Computed values

At the GFN1-xTB (tight binding) level, ordered Ge0.125Si0.875 (space group P-4m2) shows a calculated largest Eg near the Fermi energy of 0.359 eV and a calculated E_gap (HOMO-LUMO) of 0.359 eV.
According to RS-DDH, B8 barium oxide has a calculated largest Eg near the Fermi energy of 4.489 eV and a calculated E_gap (HOMO-LUMO) of 4.489 eV. In the lab, BaO (rocksalt, Fm-3m) shows a band gap of 4.0 eV.
At the HSE06 hybrid DFT level, a Ni dopant on a Si site in chalcopyrite magnesium silicon phosphide (1/16 substitution) shows a calculated largest Eg near the Fermi energy of 0.583 eV, a M_tot per cell of 2 μB and a maximum spin magnetic moment on a single atom of 1.005 μB. In experiments on undoped MgSiP2 (chalcopyrite, I-42d), the band gap is 2.34 eV (UV-vis-NIR transmittance).
According to B1WC, a neutral Au vacancy in Ba2AuO2Cl (space group R-3m) (42-atom supercell) has a calculated largest Eg near the Fermi energy of 3.087 eV, a M_tot per cell of 1 μB and a maximum spin magnetic moment on a single atom of 0.092 μB.
At the TPSS level, Si substituting for Sn in SrSnO3 (space group Imma) (25% Si) shows a calculated largest Eg near the Fermi energy of 1.784 eV and a calculated E_gap (HOMO-LUMO) of 1.784 eV. When undoped SrSnO3 (Pnma) is measured, the band gap is 4.1 eV.
At the HSE06 hybrid DFT level, BaLa2RuO6 (space group R-3) (remark: doubtful) shows a calculated largest Eg near the Fermi energy of 2.131 eV.
According to DD-r2SCANH, Zn3S2Se (space group P21) has a calculated largest Eg near the Fermi energy of 3.471 eV and a calculated E_gap (HOMO-LUMO) of 3.471 eV.
According to TASK, N substituting for As (4-fold site) in AlB4P3As2 (space group R3m) (1 in 14) has a calculated largest Eg near the Fermi energy of 0.618 eV and a calculated E_gap (HOMO-LUMO) of 0.618 eV.
According to HSE06 hybrid DFT, a K dopant on a Sr site in SrSc2TiO6 (space group Pmn21) (1/4 substitution) has a calculated largest Eg near the Fermi energy of 2.780 eV, a calculated E_gap (HOMO-LUMO) of 2.031 eV, a M_tot per cell of 1 μB and a maximum spin magnetic moment on a single atom of 0.746 μB.
According to r2SCANh, a Sn dopant on a Ti site in TiS2 (titanium disulfide) (space group I41/amd) (1/8 substitution) has a calculated largest Eg near the Fermi energy of 0.477 eV and a calculated E_gap (HOMO-LUMO) of 0.477 eV. As measured, undoped TiS2 (C6 (CdI2 type), P-3m1) has an optical gap of 0.7 eV (298 K, near-stoichiometric, slightly Ti-rich).
According to rVV10, PbCO2Cl (space group C2/m) has a calculated largest Eg near the Fermi energy of 3.066 eV and a calculated E_gap (HOMO-LUMO) of 3.066 eV.
At the PBEsol+D3(BJ) level, a Sn dopant on an Al site (site 1 of 2) in ordered AlAs0.25Sb0.75 (space group I-42m) (1/16 substitution) shows a calculated largest Eg near the Fermi energy of 0.535 eV and a calculated E_gap (HOMO-LUMO) of 0.000 eV.
According to HSE06 hybrid DFT, BeSb2 (space group C2/c) has a calculated largest Eg near the Fermi energy of 0.675 eV and a calculated E_gap (HOMO-LUMO) of 0.675 eV.
At the HSE06 hybrid DFT level, In5Ga2P7 (space group R3m) shows a calculated largest Eg near the Fermi energy of 1.424 eV and a calculated E_gap (HOMO-LUMO) of 1.424 eV.
According to r2SCAN meta-GGA, a neutral Se self-interstitial in ordered ZnS0.4Se0.2Te0.4 (space group Cm) (30-atom supercell) has a calculated largest Eg near the Fermi energy of 1.747 eV and a calculated E_gap (HOMO-LUMO) of 1.747 eV.
According to revPBE0, rhombohedral Ba2BiTaO6 has a calculated largest Eg near the Fermi energy of 4.378 eV and a calculated E_gap (HOMO-LUMO) of 4.378 eV. When Ba2BiTaO6 (R-3) is measured, the band gap is 3.2 eV (film, 40 nm, optical absorption).
According to B3LYP, MgCu2P2O8 (space group P1) (remark: doubtful) has a calculated largest Eg near the Fermi energy of 3.523 eV.
According to HSE06 hybrid DFT, La4Ti3O12 (space group R-3) has a calculated largest Eg near the Fermi energy of 4.644 eV and a calculated E_gap (HOMO-LUMO) of 4.644 eV. Experiment gives it a band gap of 3.95 eV (powder, diffuse reflectance onset).
According to HSE06 hybrid DFT, a vanadium dopant on an Ag site (site 1 of 2) in Ag3PSe4 (space group Pmn21) (16.7% V-doped) has a calculated largest Eg near the Fermi energy of 0.598 eV and a calculated E_gap (HOMO-LUMO) of 0.598 eV.
At the HSE06+D3(BJ) level, a P dopant on a Se site in TeOSe (space group P21/m) (1/8 substitution) (remark: doubtful) shows a calculated largest Eg near the Fermi energy of 0.999 eV.
At the HSE06 hybrid DFT level, a Zr dopant on an In site in ZnInAlTe4 (space group I-4) (1/5 substitution) shows a calculated largest Eg near the Fermi energy of 1.132 eV, a calculated E_gap (HOMO-LUMO) of 0.947 eV, a M_tot per cell of 1 μB and a maximum spin magnetic moment on a single atom of 0.603 μB.
According to HLE16, CoCNO2H5Cl2 (space group C2/c) (remark: doubtful) has a calculated largest Eg near the Fermi energy of 0.621 eV.
According to HISS, a two-dimensional crystal of Cu2CrSe4 has a calculated largest Eg near the Fermi energy of 1.313 eV and a calculated E_gap (HOMO-LUMO) of 1.313 eV.
According to N12-SX, a C dopant on a Se site (site 1 of 2) in epsilon-gallium selenide (1/16 substitution) has a calculated largest Eg near the Fermi energy of 1.206 eV and a calculated E_gap (HOMO-LUMO) of 0.811 eV. In experiments on undoped GaSe (P-6m2), the band gap is 2.03 eV (300 K, quoted from Bube 1960).
According to HSE06 hybrid DFT, ordered In0.2Ga0.8As0.8Sb0.2 (space group Imm2) has a calculated largest Eg near the Fermi energy of 0.605 eV and a calculated E_gap (HOMO-LUMO) of 0.605 eV.
At the HSE06 hybrid DFT level, an As dopant on a Te site (next to 3 Ba, 2 Ca and 1 Sr) in ordered Ba0.5Sr0.25Ca0.25Te (space group P2/m) (6.25% As-doped) shows a calculated largest Eg near the Fermi energy of 1.113 eV, a calculated E_gap (HOMO-LUMO) of 0.875 eV, a M_tot per cell of 1 μB and a maximum spin magnetic moment on a single atom of 0.617 μB.
According to HSE06 hybrid DFT, a Rb dopant on a Cs site (site 2 of 2) in CsFeF4 (space group P4/nmm) (1/4 substitution) (remark: not the ground state) has a calculated largest Eg near the Fermi energy of 3.692 eV, a calculated E_gap (HOMO-LUMO) of 3.692 eV, a M_tot per cell of 20 μB and a maximum spin magnetic moment on a single atom of 4.373 μB.
At the HSE06 hybrid DFT level, a neutral S interstitial in Pb6S2Se3Te (space group P-3m1) (36-atom cell) shows a calculated largest Eg near the Fermi energy of 0.705 eV and a calculated E_gap (HOMO-LUMO) of 0.705 eV.
According to HSE06 hybrid DFT, a H dopant on an O site (2-fold site) in ordered Ba1.5Ca0.5GeO4 (space group P-3m1) (1/16 substitution) has a calculated largest Eg near the Fermi energy of 3.927 eV, a calculated E_gap (HOMO-LUMO) of 1.566 eV, a M_tot per cell of 1 μB and a maximum spin magnetic moment on a single atom of 0.245 μB.
At the DSH level, a neutral O vacancy (site 3 of 4) in O2I (space group P21/c) (24-atom supercell) shows a calculated largest Eg near the Fermi energy of 3.257 eV and a calculated E_gap (HOMO-LUMO) of 3.257 eV.
At the r2SCAN+D3(BJ) level, BiTaO4 (bismuth tantalate) (space group P-1) shows a calculated largest Eg near the Fermi energy of 3.433 eV and a calculated E_gap (HOMO-LUMO) of 3.433 eV. Measurements on BiTaO4 (P-1) find a band gap of 2.77 eV (powder, UV-visible diffuse reflectance).
According to RS-DDH, lithium niobite (LiNbO2) has a calculated largest Eg near the Fermi energy of 2.406 eV and a calculated E_gap (HOMO-LUMO) of 2.373 eV.